Calculated properties

According to B3LYP, rutile HfO2 (space group P42/mnm) has a net magnetic moment μ of 0.00 μB/atom.

At the r²SCAN level, Zr4NbC5 (space group I4/mmm) shows a ΔE_f of -0.93 eV atom⁻¹.

At the r2SCAN+rVV10 level, orthorhombic CON₂S₂ (space group P2₁2₁2₁, no. 19) shows a ΔE_f of 0.19 eV atom⁻¹.

At the r²SCAN level, the (0001) surface of hexagonal Sc₅Te₃ (space group P6₃/mcm, no. 193) shows a surface formation energy of 0.73 J m-2.

According to r²SCAN, trigonal La₂Al₇ (space group P3̄m1, no. 164) has a ΔE_f of -0.40 eV atom⁻¹.

At the an optimally tuned hybrid with spin-orbit coupling level, BiBr2F (space group Immm) shows a computed electronic band gap of 3.40 eV.

According to r²SCAN, the (100) surface of cubic Mn₆FeSnN₂ (space group Fm3̄m, no. 225) (remark: on the Mn2FeSn side of (100), with the saddle 0.33 eV below the gas) has a r2SCAN activation energy for H₂ dissociation from the gas phase of 0 eV.

According to r2SCAN, from the Fermi surface, tetragonal Rh₅HgGa₄ (space group P4/mmm, no. 123) has a mean plasma frequency of 4.61 eV.

According to r²SCAN, hexagonal LuNi₄B (space group P6/mmm, no. 191) has a computed electronic band gap of 0.00 eV.

According to HSE, K3NbTe4 (space group Pnma) has a computed minimum direct band gap of 1.75 eV.

At the r2SCAN+rVV10 level, interstitial C in Zn3Te2Se (space group Cc) shows a binding energy of a single interstitial C atom of -5.02 eV, a change in cell volume induced by one extra carbon atom of 16.9 Å^3 and a total magnetic moment of the cell with one extra C atom relative to the pristine cell of 2 μ_B.

At the the study of a defect (r2SCAN, against HSE06's band edges) level, interstitial Na in Ca4Bi6O13 (space group Amm2) shows an energy to form the interstitial from its elemental reservoir at a mid-gap Fermi level of -0.98 eV.

At the r2SCAN+U level, triclinic SrMgCo(PO₄)₂ (space group P1̄, no. 2) shows an atomic volume of 11.8 A^3/atom.

According to r²SCAN, rhombohedral Sr₈CaAu₆ (space group R3̄, no. 148) (no spin) has an atomic volume of 32.8 A^3/atom.

According to r²SCAN, the (10-12) surface of Hf2SnN MAX phase (space group P63/mmc) has a work function of 3.86 eV.

At the r2SCAN, against HSE06's band edges level, Ga on As's site in Be2Ge2As3P (space group C2) shows an acceptor energy level E_A measured from the top of the valence band of 0.77 eV and a deepest defect transition level, from the nearer of the VBM and CBM of 0.56 eV.

According to DD-RSH-CAM, LiNO3 (space group R-3c) has a computed minimum direct energy gap less the fundamental gap with the dielectric-dependent range-separated hybrid DD-RSH-CAM of 0.33 eV.

According to r²SCAN, tetragonal TiCoPt (space group I4mm, no. 107) has a net magnetic moment μ of 0.44 μB/atom.

According to r²SCAN, cubic Nb₃Au (space group Pm3̄n, no. 223) has an atomic volume of 17.8 A^3/atom. In experiments on Nb3Au (Pm-3n), the volume is 17.66 Å³/atom (diffraction).

According to r2SCAN+rVV10, monoclinic Cu₂ZnSnTe₂Se₂ (space group C2, no. 5) has a theoretical density of 5.91 g/cm3, a signed distance to the hull of all other phases (positive above) of 43 meV atom⁻¹ and an atomisation energy per atom of 3.31 eV atom⁻¹.

At the HSE level, MnZr8Ge7O32 (space group C2) shows a computed electronic band gap of 2.99 eV.

According to r²SCAN, the neutral v_{Sn} defect in hexagonal HoPdSn (space group P6̄2m, no. 189) (remark: 4f moments left out) has a vacancy-induced change in total magnetic moment of 0.00 μ_B.

At the HSE06 with spin-orbit coupling level, orthorhombic Sr₂CdBi₂ (space group Cmc2₁, no. 36) shows a HSE06 energy gap without minus with spin-orbit interaction of 0.47 eV.

At the HSE level, tetragonal Th₂N₂Te (space group I4/mmm, no. 139) shows a computed minimum direct band gap of 2.34 eV.